compound, space group, system, method, remark, volume [Å³ per atom], measured
Ta4Ru2NiAl9, P4mm, -, BEEF-vdW, -, 15.4, -
Sb4S3, R-3m, -, r2SCAN+rVV10, -, 26.4, -
rhombohedral Pt3Mo, No. 166, -, EAM (force field), -, 15.2, -
rhombohedral Al5P2AsSb2, No. 160, R3m order with 14% unlike pairs, PBEsol, -, 24.3, -
eriochalcite (H4CuO2Cl2), -, at 2.5 GPa, r2SCAN+D3(BJ), -, 10.9, H4CuO2Cl2 (Pmna) at ambient pressure: volume = 12.48 Å³/atom (diffraction)
monoclinic SbP, No. 12, -, r2SCAN, -, 27.8, -
C15 Al2U, -, -, r2SCAN, doubtful, 19.1, -
orthorhombic Al2YN3, No. 38, -, HSE06, -, 12.3, -